First-principles data

orthorhombic Sr4VCr6O16 (Imm2, orthorhombic) by DFT-r2SCAN → net magnetization 0.04 μB per atom
MnPC (Pmm2), on the lattice of RePC by DFT-PBEsol → net magnetization 1.14 μB per atom
tetragonal LiVF4 (I4_1md, tetragonal) by DFT-PBEsol → net magnetization 0.33 μB per atom
orthorhombic MnTe (Cmc2_1, orthorhombic), [010] axis strained by +1.5%, remaining dimensions unchanged by HSEsol → net magnetization 0.00 μB per atom
tetragonal Fe6PtNi (P4/mmm, tetragonal) by DFT-PBEsol → net magnetization 2.12 μB per atom
Ru4GeSi (P-6m2) by DFT-PBE → net magnetization 0.26 μB per atom
trigonal FeCoNi (P3m1, trigonal), +1.5% equibiaxial strain in (0001), other strain components zero by DFT (LDA) → net magnetization 1.59 μB per atom; vs experiment: unstrained Fe0.3333Co0.3333Ni0.3333 (alloy, Fm-3m): saturation moment per atom 1.7 μB (5 K, SQUID magnetometry)
VSeTe, atomically thin sheet by PW91 → net magnetization 0.33 μB per atom
B2 MnPd (Pm-3m) by SCAN (remark: not the ground state) → net magnetization 2.27 μB per atom
AgCrP2Se6, atomically thin sheet, +2.4% in-plane uniaxial strain perpendicular to the shortest lattice vector by DFT (LDA) → net magnetization 0.30 μB per atom
cubic ordered Zn0.5Cd0.5Ni2O4 (F-43m, cubic) by DFT (LDA) → net magnetization 0.25 μB per atom
trigonal ZrVS4 (P-3m1, trigonal) by DFT-r2SCAN → net magnetization 0.17 μB per atom
orthorhombic FeCoNi2 (Cmmm, orthorhombic), in the FeCoPt2 lattice by PW91 → net magnetization 1.55 μB per atom
monoclinic LiNiGe3O8 (Pc, monoclinic) by PBE+U → net magnetization 0.00 μB per atom
Cs2NiO2 (I4/mmm) by HSEsol → net magnetization 0.40 μB per atom
BaMoP2O8 (C2/m) by DFT (LDA) → net magnetization 0.17 μB per atom
orthorhombic FeCoNi2B4 (Pmm2, orthorhombic) by DFT-PBE → net magnetization 0.17 μB per atom
monoclinic CoPt2Ni (Cm, monoclinic), uniaxial strain ε = -1.5% along [100] by DFT-PBE → net magnetization 0.80 μB per atom
tetragonal BaMnPBi (I4/mmm, tetragonal) by PBE+U → net magnetization 0.00 μB per atom
tetragonal TiReFeRh (P4mm, tetragonal) by DFT (LDA) (remark: doubtful) → net magnetization 0.28 μB per atom
rhombohedral AgCrSSe (R3m, rhombohedral) by PBE+U → net magnetization 0.75 μB per atom
rhombohedral Co3Pd2Ni2 (R3m, rhombohedral), +1.6% biaxial strain parallel to (0001) by DFT-PBE → net magnetization 1.04 μB per atom
rhombohedral ZrMoMn2Ru4 (R-3m, rhombohedral), -0.75% biaxial strain parallel to (0001) by DFT-PBEsol → net magnetization 0.99 μB per atom
L12 Fe3Pd, under 3 GPa by DFT-r2SCAN → net magnetization 2.37 μB per atom